DFT results

The neutral point defect Li_i in tetragonal Zr3GeO8 [I-42m] (24-atom cell, from the pure elements) was studied in PBEsol, where its E_f equals 1.48 eV. triclinic Nb2WMoSe8 [P1] was studied in HISS, where its density of states N(E) averaged over approximately E_F ± 0.4 eV equals 0.327 states/eV per atom. Within HSE06@PBE, the (110) facet of orthorhombic LaSO [Cmce] (10.7 Å film) is found to have a calculated energy gap of 2.90 eV. Experiment gives LaSO (Cmce) an optical gap of 2.56 eV (the onset of absorption within the sulphur pairs, at an unstated temperature, by diffuse reflectance, on a powder). rhombohedral Cd2Zn2SSe3 [R3m] was studied in HSE06, where its calculated widest band gap in the vicinity of the Fermi level equals 1.616 eV and its calculated HOMO-LUMO gap equals 1.616 eV. Within HSE06, the (010) facet of monoclinic Zr2RhAu6 [C2/m] (5.8 Å film) is found to have a density of states N(E) averaged over approximately E_F ± 0.2 eV of 0.395 states/eV per atom. The (001) facet of tetragonal Cs2CaF4 [I4/mmm] (7.4 Å film) was studied in r²SCAN, where its surface energy σ equals 0.16 J/m2. Within r²SCAN, a neutral B interstitial in Ca4Cu [P-1] (30-atom cell) is found to have a largest atomic shift in the host crystal of 0.702 Å. Within EAM (force field), Ta2TiMo5 [Fmmm] is found to have a cell volume per atom of 16.4 Å^3/atom. Within r2SCAN+D4+SOC, the point defect P_Te (next to 2 Cd and 2 Zn) in orthorhombic Cd3ZnS2Te2 [Pmm2] (1 in 8) (remark: doubtful: it includes the strain energy of another functional's geometry) is found to have a substitutional energy of 1.27 eV. Within r²SCAN, triclinic InGa3Al2As6 [P1] is found to have a cell parameter a of 4.058 Å, a b-axis lattice constant of 7.040 Å and a c lattice constant of 10.75 Å. The (010) facet of monoclinic Sr2ZnNAs [P21/m] (4.0 Å film) was studied in HSE06, where its calculated E_g^dir equals 1.449 eV. Within r²SCAN, Cu substituting for Ru in Ru3Ir [P63/mmc] (1 in 18) is found to have a cell parameter a of 5.413 Å, a c lattice constant of 4.289 Å, a mean distance between the dopant and its 12 nearest neighbours of 2.683 Å and a volumetric strain based on volume per atom of -0.362 %. monoclinic TiPtS2Se2 [Pm] was studied in r2SCAN+rVV10, where its calculated widest band gap in the vicinity of the Fermi level equals 0.647 eV and its calculated HOMO-LUMO gap equals 0.647 eV. Within PBEsol+DMFT, hexagonal WMoIr3Co3 [P-6m2] is found to have a long-time d-shell moment in the paramagnet (maximum over sites) of 0.395 μB and a maximum equal-time d-shell moment of 1.767 μB. Within PBEsol, Sc2ZrNiAu2Al3 [Amm2] is found to have a lowest zone-centre optic mode frequency (negative when imaginary) of 99.99 cm⁻¹. The (110) surface of BaCaZn [C2/m] (8.5 Å film) was studied in r²SCAN, where its workfunction equals 2.24 eV. Li substituting for Mg (12-fold site) in Mg8YAg4 [C2/m] (1 in 16) was studied in PBEsol, where its density of states N(E) averaged over approximately E_F ± 0.4 eV equals 0.500 states/eV per atom. monoclinic Sr2SnTe3 [C2/c] was studied in HSE06, where its calculated energy gap equals 1.94 eV. Within HISS, a sheet of orthorhombic SiS [Cmc21] (2 layers) is found to have a calculated energy gap of 1.22 eV. Within AM05, the neutral point defect V_Zr in tetragonal Zr2CoPt3Si4 [P-4m2] (40-atom cell) (remark: doubtful) is found to have a total spin magnetic moment of the cell of 0.001 μB. Within HISS, the (110) facet of tetragonal Y4AgIn [P4/mmm] (7.5 Å film) (remark: doubtful: it includes the strain energy of another functional's geometry) is found to have a surface energy σ of 0.92 J/m2. Within r²SCAN, the neutral point defect N_i in orthorhombic La3AgN [Cmcm] (30-atom cell, from the pure elements) (remark: doubtful: it includes the strain energy of another functional's geometry) is found to have an E_f of -2.01 eV. A (11-20) film of SrMgZn2Ge2 (about 9 Å thick (on the ordered crystal's own axes)) was studied in PBEsol, where its cell parameter a equals 7.422 Å, its b-axis lattice constant equals 7.612 Å, its average nearest-neighbor distance equals 2.656 Å and its z_max − z_min of the atomic positions equals 6.690 Å. Within r²SCAN, orthorhombic MgHfNi2Bi2 [Fdd2] is found to have a cell parameter a of 8.766 Å, a b-axis lattice constant of 8.766 Å and a c lattice constant of 12.41 Å.